First-principles data

[DFT (r2SCAN)] CaHfO3 in C2/m: εs = 12.2
[hybrid DFT (HSE06)] WMoTiC3 in P-6: lowest zone-center optical phonon frequency (negative if imaginary) = 157.0 1/cm
[PBEsol+DMFT] La2CoSi in R3m: calculated band gap Eg = 0.00 eV
[hybrid DFT (HSE06)] WSnO4 in Pnna, (001) in-plane biaxial strain of +1.5%, no out-of-plane cell relaxation (remark: without LO-TO splitting): highest Γ-point phonon frequency = 996 1/cm; vs measured: unstrained WSnO4 (Pnna): highest zone-centre phonon 778 cm⁻¹ (powder, micro-Raman spectroscopy)
[vdW-DF] SrPtZn2 in R3m (remark: doubtful): c-axis unscreened plasma energy = 3.429 eV, ρλ product along [001] = 22.74 10⁻¹⁶ Ω m²
[DFT-PBEsol] LaAuSn in P63mc: heat of formation = -0.90 eV per atom
[PET-OMAD-S (machine-learned potential)] BaRh2Zn in R-3m (remark: without LO-TO splitting): highest Γ-point phonon frequency = 237 1/cm
[BLYP] TiSi4C5 in I-4 (remark: doubtful): harmonic mean of the directional hole effective masses = 1.256 m_0
[AM05] Hf6N2O in P-31m: calculated band gap Eg = 0.00 eV
[DFT (r2SCAN)] ordered Ti4Zn0.5Cd0.5 in Cmmm: V/N = 17.2 Å^3/atom
[hybrid DFT (HSE06)] NiAuIn in Imma, uniaxial strain ∥ [010]: +1%: lowest zone-center optical phonon frequency (negative if imaginary) = 28.73 1/cm
[hybrid DFT (HSE06)] Sc3CuNi2 in P4/mmm: V/N = 16.3 Å^3/atom
[DFT (LDA)] Ba2Ge in Fm-3m: V/N = 39.3 Å^3/atom; vs measured: Ba2Ge (Pnma): volume 38.42 Å³/atom (diffraction)
[BEEF-vdW] FrIrF6 in R-3: density of states within about 0.2 eV of the Fermi energy = 0.973 states/eV per atom, spin polarization near the Fermi level = -100 %, maximum spin magnetic moment on a single atom = 1.263 μ_B
[DFT (r2SCAN)] PtSiS in Pca21, at 15 GPa: V/N = 15.1 Å^3/atom
[SOGGA] ordered Sc0.5Al0.5N in P4/nmm (remark: doubtful: the gap is so narrow that the bands may be crossed or inverted): calculated band gap Eg = 0.07 eV
[TASK] InFeB2O6 in R-3, uniaxial strain ∥ [11-20]: +2% (remark: not the ground state): net spin moment = 0.50 μB/atom
[DFT (r2SCAN)] BaFBr in Pnma: V/N = 31.5 Å^3/atom; vs measured: BaFBr (P4/nmm): volume 25.20 Å³/atom (diffraction)
[DFT (r2SCAN)] NiO in R-3m, uniaxial strain ∥ [11-20]: -1.5%: maximum zone-centre vibrational frequency of the computational cell = 522.9 1/cm, maximum spin magnetic moment on a single atom = 1.589 μ_B, E_strained − E_unstrained = 1.555 meV per atom, applied uniaxial stress (σ > 0 for tension) = -3.675 GPa; vs measured: unstrained NiO (NaCl type, rhombohedrally distorted, R-3m): ordered moment 1.8 μB (for Ni)
[DFT (LDA)] Ti6SnPb in Amm2 (remark: doubtful: it includes the strain energy of another functional's geometry): ΔE_mix vs. Cmcm Ti3Sn and Cmcm Ti3Pb = 1.517 meV per atom
[hybrid DFT (HSE06)] ordered Ge0.2Si0.8 in C2/m: calculated band gap Eg = 1.13 eV; vs measured: Ge0.2Si0.8 (alloy, amorphous): optical gap 1.62 eV (film, hydrogenated (a-Si1-xGex:H), glow discharge)
[r²SCAN+D3(BJ)] Pt3Se4Te2 in C2/m: heat of formation = -0.42 eV per atom
[GW (G0W0@PBEsol)] Pd in Fm-3m, -1.6% uniaxial strain along [111]: density of states within about 0.2 eV of the Fermi energy = 2.240 states/eV per atom, average Fermi velocity = 3.011 10⁵ m/s
[HISS] ordered In0.5Al0.5As0.75Sb0.25 in R3m: CBM effective mass = 0.09 m_0
[hybrid DFT (HSE06)] In5P4Sb in Imm2: calculated band gap Eg = 0.62 eV
[GW (G0W0@r²SCAN)] Cu2CdSiSe2Te2 in C2: calculated band gap Eg = 0.98 eV
[rSCAN] NaCdSb in P6_3/mmc: harmonic mean of the directional hole effective masses = 0.086 m_0
[PET-MAD-S 1.6 (machine-learned potential)] Cs2TeI3Cl3 in Fmm2: maximum zone-centre vibrational frequency of the computational cell = 248.2 1/cm
[LAK] Bi2O2Te in I4/mmm: V/N = 21.4 Å^3/atom
[DFT-PBEsol] Sr4YSc7O16 in Pm (remark: without LO-TO splitting): highest Γ-point phonon frequency = 642 1/cm
[rSCAN] AlB2N3 in P3m1, under an applied pressure of 10 GPa: calculated band gap Eg = 3.63 eV
[PET-OMat-S (machine-learned potential)] K2MnI5Br in I4mm (remark: without LO-TO splitting): highest Γ-point phonon frequency = 234 1/cm